DFT results

At the r2SCAN+rVV10 level, InBN₂ in C2/m, #12 (remark: doubtful) shows a directionally averaged hole effective mass (harmonic mean) of 1.305 m_0.

At the HSE06 level, CoCu7 in Fm-3m (remark: not the ground state; doubtful) shows a GH of 56.71 GPa, a polycrystalline Young's modulus (Hill) of 148.1 GPa, an elastic tensor component C11 of 171.1 GPa, an elastic tensor component C12 of 105.4 GPa, an elastic tensor component C44 of 81.72 GPa and a Poisson's ratio (Hill) of 0.306.

According to HSE06, GaMnSbS in R3m, #160 (remark: not the ground state) has an atomic volume of 26.1 Å^3/atom.

At the PET-OMat-S (machine-learned potential) level, intermetallic Pd₇Li₃ in C2/m, #12 shows a K0 of 109 GPa.

At the r2SCAN level, intermetallic W₂Ru₅ in R3̄m, #166 (+1.2% (0001) biaxial strain) shows a unit cell dimension a of 2.758 Å, a cell parameter along the c axis of 46.27 Å, a crystal density of 14.27 g/cm³, a mean NN distance of 2.697 Å, a minimum distance from W to its nearest neighbors of 2.709 Å and a distance from tungsten to the furthest atom in its first coordination sphere of 2.758 Å.

At the B1WC level, Y₂ScGaO₆ (yttrium scandium gallium oxide) in R3̄, #148 shows an E_onset (α = 10 μm⁻¹) of 6.504 eV, a R(589 nm) of 11.35 %, a refractive index at 589 nm of 2.016, an optical extinction coefficient at a wavelength of 589 nm of 0.000, a refractive index at 193 nm of 2.826 and an optical extinction coefficient at a wavelength of 193 nm of 0.081.

According to PET-OMat-S (machine-learned potential), PtPdSi₂ (platinum palladium silicide) in P4/mmm, #123 (remark: without LO-TO splitting) has a top zone-centre optical mode of 199 cm⁻¹.

As measured, unstrained Mg2V2O7 (P21/c) has a volume of 11.74 Å³/atom (diffraction). According to N12, alpha-Mg2V2O7 in P21/c (-3% uniaxial strain along [010]) has an atomic volume of 11.4 Å^3/atom.

At the MS1 level, Li₃RhH₆ (lithium rhodium hydride) in C2/m, #12 (remark: doubtful: it includes the strain energy of another functional's geometry) shows a ΔEf of -0.46 eV/atom.

According to SOGGA, Ta3Nb3W4Mo4 in Cmmm (remark: doubtful: it includes the strain energy of another functional's geometry) has a ΔEf of -0.06 eV/atom.

At the HSE06 level, TaNbVN₃ (tantalum niobium vanadium nitride) in P3m1, #156 shows a calculated E_gap of 0.00 eV.

At the r2SCAN level, V3Cr4 in R-3 (-0.5% uniaxial strain along [0001]) shows a unit cell dimension a of 10.81 Å, a cell parameter along the c axis of 4.970 Å, a crystal density of 7.151 g/cm³, a mean NN distance of 2.480 Å, a minimum distance from Cr to its nearest neighbors of 2.478 Å and a distance from chromium to the furthest atom in its first coordination sphere of 2.525 Å.